[PET-OMAD-S (machine-learned potential)] PtIrSi (#216): polycrystalline longitudinal elastic wave velocity vl = 4.805 km/s, speed of sound (shear waves, polycrystal) = 2.371 km/s, Debye temperature from elastic constants = 323.2 K
[GGA-PBEsol] Ca₃Y₂LuRh₆ (#65): polycrystalline longitudinal elastic wave velocity vl = 4.323 km/s, speed of sound (shear waves, polycrystal) = 2.262 km/s, Debye temperature from elastic constants = 282.0 K
[PET-OMAD-S (machine-learned potential)] Ta3In (Pm-3n): polycrystalline longitudinal elastic wave velocity vl = 3.833 km/s, speed of sound (shear waves, polycrystal) = 1.541 km/s, Debye temperature from elastic constants = 197.8 K
[GGA-PBEsol] BC8 silicon, pressurized to 8 GPa: polycrystalline longitudinal elastic wave velocity vl = 8.604 km/s, speed of sound (shear waves, polycrystal) = 4.718 km/s, Debye temperature from elastic constants = 613.2 K [expt.: Si (Fd-3m) at ambient pressure: transverse speed of sound 5.84 km/s (approximate, anisotropic); Si (Ia-3) at ambient pressure: Debye temperature 517 K (polycrystal, calorimetric, low-temperature heat capacity); Si (diamond structure, Fd-3m) at ambient pressure: longitudinal speed of sound 8433 m/s]
[GGA-PBEsol] cubic potassium trifluorozincate: polycrystalline longitudinal elastic wave velocity vl = 5.673 km/s, speed of sound (shear waves, polycrystal) = 3.011 km/s, Debye temperature from elastic constants = 423.1 K [expt.: longitudinal speed of sound 5.733 km/s (cubic perovskite, 295 K, isotropic Hill average of measured single-crystal elastic constants, ultrasonic pulse), transverse speed of sound 3.121 km/s (cubic perovskite, 295 K, isotropic Hill average of measured single-crystal elastic constants, ultrasonic pulse), Debye temperature 438 K (295 K, from elastic constants, VRH average of room-temperature elastic constants of Rousseau et al.)]
[GGA-PBEsol] Na₂LaBiSe₂S₂ (#10): polycrystalline longitudinal elastic wave velocity vl = 3.725 km/s, speed of sound (shear waves, polycrystal) = 2.134 km/s, Debye temperature from elastic constants = 239.3 K
[GGA-PBEsol] Ti3Zn2CuGa6 (C2/m): polycrystalline longitudinal elastic wave velocity vl = 5.608 km/s, speed of sound (shear waves, polycrystal) = 3.307 km/s, Debye temperature from elastic constants = 448.4 K
[PET-OMat-S (machine-learned potential)] Ca₄Fe (#221): polycrystalline longitudinal elastic wave velocity vl = 4.655 km/s, speed of sound (shear waves, polycrystal) = 2.782 km/s, Debye temperature from elastic constants = 278.4 K